{"formula": "Hf2MnSe4", "sg": "C2/m", "xc": "SevenNet-l3i5 (machine-learned potential)", "cell volume per atom [Å3/atom]": 22}
{"formula": "In5GaP3Sb3", "sg": "P3m1", "case": "uniaxial strain ∥ [0001]: +1.2%", "xc": "PBEsol", "cell volume per atom [Å3/atom]": 29}
{"formula": "LuGa3", "sg": "Pm-3m", "xc": "MACE-MPA-0 (machine-learned potential)", "cell volume per atom [Å3/atom]": 19, "experimental value": "volume = 18.11 Å³/atom (diffraction)"}
{"formula": "hexagonal Fe3Ge", "xc": "MS2", "cell volume per atom [Å3/atom]": 12, "experimental value": "volume = 12.21 Å³/atom (diffraction)"}
{"formula": "Ti2Cu3", "sg": "P4/nmm", "case": "under biaxial strain of +2.4% in the (001) plane", "xc": "r2SCAN+D3(BJ)", "cell volume per atom [Å3/atom]": 14, "experimental value": "unstrained Ti2Cu3 (P4/nmm): volume = 13.67 Å³/atom (diffraction)"}
{"formula": "Ti3N2O", "sg": "C2/m", "xc": "PBEsol", "cell volume per atom [Å3/atom]": 9}
{"formula": "W2CoIr", "sg": "Pmma", "case": "under biaxial strain of -1.5% in the (010) plane", "xc": "PBEsol", "cell volume per atom [Å3/atom]": 14}
{"formula": "C7H5Br2NO2", "sg": "P-1", "xc": "rVV10", "cell volume per atom [Å3/atom]": 12, "experimental value": "volume = 12.35 Å³/atom (293 K, diffraction)"}
{"formula": "TiPdAu", "sg": "I4mm", "case": "uniaxial strain ∥ [110]: -2%", "xc": "PBEsol", "cell volume per atom [Å3/atom]": 16}
{"formula": "Ta2GaGe", "sg": "P6_3/mmc", "xc": "r²SCAN", "cell volume per atom [Å3/atom]": 18}
{"formula": "Ni4Sn3Sb", "sg": "Cm", "xc": "SevenNet-l3i5 (machine-learned potential)", "cell volume per atom [Å3/atom]": 17}
{"formula": "Ni2Cu2Al3", "sg": "I4mm", "case": "under biaxial strain of -2.4% in the (001) plane", "xc": "PBEsol", "cell volume per atom [Å3/atom]": 12}
{"formula": "Fe6C3N2", "sg": "R-3m", "xc": "HSE06", "cell volume per atom [Å3/atom]": 9}
{"formula": "MgCoNi3O8", "sg": "R-3m", "case": "+3% biaxial strain in the (11-20) plane", "xc": "PET-OMAD-S (machine-learned potential)", "cell volume per atom [Å3/atom]": 10}
{"formula": "NbSb6O12", "sg": "R-3", "xc": "vdW-DF2", "cell volume per atom [Å3/atom]": 17}
{"formula": "CuPd4In", "sg": "Cmmm", "xc": "PET-OMat-S (machine-learned potential)", "cell volume per atom [Å3/atom]": 16}
{"formula": "Ir2Pt", "sg": "P-3m1", "xc": "LDA", "cell volume per atom [Å3/atom]": 14}
{"formula": "ScGa3Al3N7", "sg": "Cm", "case": "uniaxial strain ∥ [010]: -3%", "xc": "PBEsol", "cell volume per atom [Å3/atom]": 11}
{"formula": "VCr7", "sg": "I4/mmm", "case": "at 6 GPa", "xc": "r²SCAN", "cell volume per atom [Å3/atom]": 11}
{"formula": "Ti5Mo4Fe", "sg": "P4/mmm", "xc": "EAM (force field)", "cell volume per atom [Å3/atom]": 16}
{"formula": "Mg4Zn3O7", "sg": "R3m", "xc": "rigid-ion Morse (force field)", "cell volume per atom [Å3/atom]": 9}
{"formula": "RbLiMoO4", "sg": "P31c", "case": "under biaxial strain of -0.5% in the (0001) plane", "xc": "r²SCAN", "cell volume per atom [Å3/atom]": 18}
{"formula": "C4H6N4O3S2", "sg": "P-1", "xc": "HSE06+D3(BJ)", "cell volume per atom [Å3/atom]": 11, "experimental value": "volume = 10.81 Å³/atom (100 K, diffraction)"}
{"formula": "B8 AlAs", "case": "uniaxial strain ∥ [0001]: -1%", "xc": "r²SCAN", "cell volume per atom [Å3/atom]": 18, "experimental value": "unstrained AlAs (F-43m): volume = 22.67 Å³/atom (diffraction)"}
{"formula": "ordered Hg0.8Mg0.2Se0.8Te0.2", "sg": "Imm2", "xc": "optPBE-vdW", "cell volume per atom [Å3/atom]": 32}
{"formula": "LiBaSr3B3N6", "sg": "R-3m", "xc": "r²SCAN", "cell volume per atom [Å3/atom]": 15}
{"formula": "ordered Cd0.1Hg0.1Zn0.8Se0.6Te0.4", "sg": "C2", "xc": "HSE06", "cell volume per atom [Å3/atom]": 27}
{"formula": "CuAuSn", "sg": "I4/mmm", "xc": "PBEsol", "cell volume per atom [Å3/atom]": 18}
{"formula": "SiSn", "sg": "P63mc", "xc": "r2SCAN0", "cell volume per atom [Å3/atom]": 26}
{"formula": "MoAl5", "sg": "R-3c", "xc": "r2SCAN+rVV10", "cell volume per atom [Å3/atom]": 15, "experimental value": "volume = 15.47 Å³/atom (diffraction)"}
{"formula": "KCaTa2O6", "sg": "Fm-3m", "xc": "PBEsol", "cell volume per atom [Å3/atom]": 13}
{"formula": "B7As3Bi4", "sg": "R3m", "xc": "PBEsol", "cell volume per atom [Å3/atom]": 17}